Simulation summary

formula & symmetry & system & theory & remark & result & experiment \\
\hline
PbHfO$_{3}$ (lead hafnate) & P4mm & - & mBJ & - & calculated smallest direct gap 3.721 eV & PbHfO3 (perovskite, Pbam): band gap = 3.4 eV (optical measurement) \\
HgCd$_{3}$Zn$_{4}$Te$_{8}$ & R3m & - & DD-r2SCANH & - & calculated smallest direct gap 1.273 eV & - \\
Cd2ZnS3 & P3m1 & - & r2SCAN meta-GGA & - & calculated smallest direct gap 1.639 eV & - \\
yavapaiite-type SrGeP$_{2}$O$_{8}$ & C2/m & (001) biaxial strain, ε = -1.2% & HSE06 hybrid DFT & - & calculated smallest direct gap 6.771 eV; median energy of the optical transitions 14.65 eV & - \\
KBe2F5 & C2 & +1% uniaxial strain along [001] & HSE06 hybrid DFT & - & calculated smallest direct gap 9.473 eV; energy relative to the unstrained cell -0.048 meV/atom; uniaxial stress, positive in tension 0.230 GPa & - \\
NaLiHfF$_{6}$ & P312 & - & HSE06 hybrid DFT & - & calculated smallest direct gap 10.13 eV & - \\
Lu2C3N6 & C2/m & on the lattice of Y2C3N6 & AM05 & - & calculated smallest direct gap 2.637 eV & - \\
Ag4In4Se5S3 & P1 & +2% biaxial strain in the (001) plane & GW (G0W0 from r2SCAN) & - & calculated smallest direct gap 0.936 eV & - \\
Hf$_{2}$N$_{2}$Se & P6$_{3}$/mmc & (0001) biaxial strain, ε = -0.8% & DFT (PBEsol) & - & calculated smallest direct gap 1.870 eV & - \\
CdSe (cadmium selenide) & Fm-3m & +1.5% [001] uniaxial strain & HSE06 hybrid DFT & doubtful & calculated smallest direct gap 1.681 eV & unstrained CdSe (P63mc): band gap = 1.7 eV (bulk) \\
MgZn$_{4}$S$_{4}$Te & Imm2 & - & HSE06 hybrid DFT & - & calculated smallest direct gap 2.179 eV & - \\
InGa3P2Sb2 & Cmm2 & +1.5% uniaxial strain along [100] & B3PW91 & - & calculated smallest direct gap 0.853 eV & - \\
MgCd$_{2}$Zn$_{3}$Te$_{6}$ & Cm & under biaxial strain of -2.25% in the (010) plane, other dimensions fixed & HSE06 hybrid DFT & - & calculated smallest direct gap 1.973 eV & - \\
C$_{24}$H$_{20}$Si & P-42$_{1}$c & (110) biaxial strain, ε = +0.5% & HSE06+D3 & - & calculated smallest direct gap 5.175 eV; energy relative to the unstrained cell -0.062 meV/atom; mean in-plane stress, positive in tension 0.230 GPa & - \\
C$_{5}$FeO$_{5}$ & C2/c & (001) biaxial strain, ε = +1% & DFT-LDA & - & calculated smallest direct gap 3.691 eV & - \\
Cu2GaScO4 & P-3m1 & - & GW (G0W0 from PBE) & - & calculated smallest direct gap 2.860 eV & - \\
HCdOF & Pmn21 & - & SCAN0 & - & calculated smallest direct gap 4.713 eV & - \\
CdScAlSe$_{2}$Te$_{2}$ & C2 & - & PBE0-1/3 & - & calculated smallest direct gap 3.546 eV & - \\
Mg5SSeTe3 & R3m & -1.2% uniaxial strain parallel to [1-100] & optB88-vdW & - & calculated smallest direct gap 1.778 eV & - \\
MgCu2F8 & I422 & - & B3PW91 & - & calculated smallest direct gap 3.670 eV; median energy of the optical transitions 6.838 eV & - \\
Ge$_{20}$H$_{46}$N$_{2}$O$_{2}$Zn$_{2}$ & P-1 & - & DD-PBE0 & - & calculated smallest direct gap 4.903 eV & - \\
Kr (krypton) & Fm-3m & at p = 3 GPa & BEEF-vdW & - & calculated smallest direct gap 7.707 eV & Kr (solid, Fm-3m) at ambient pressure: band gap = 11.61 eV \\
C$_{22}$H$_{2}$F$_{10}$O$_{2}$Se$_{3}$ & P-1 & - & PBEsol+D3(BJ) & - & calculated smallest direct gap 1.599 eV & - \\
tetragonal hafnia & - & [001], [110] shear strain component = +4.5% & HSE06 hybrid DFT & - & calculated smallest direct gap 6.492 eV; energy relative to the unstrained cell 1.614 meV/atom; shear stress 1.067 GPa & unstrained HfO2 (monoclinic, P21/c): smallest direct gap = 5.61 eV (powder, 300 K, diffuse reflectance) \\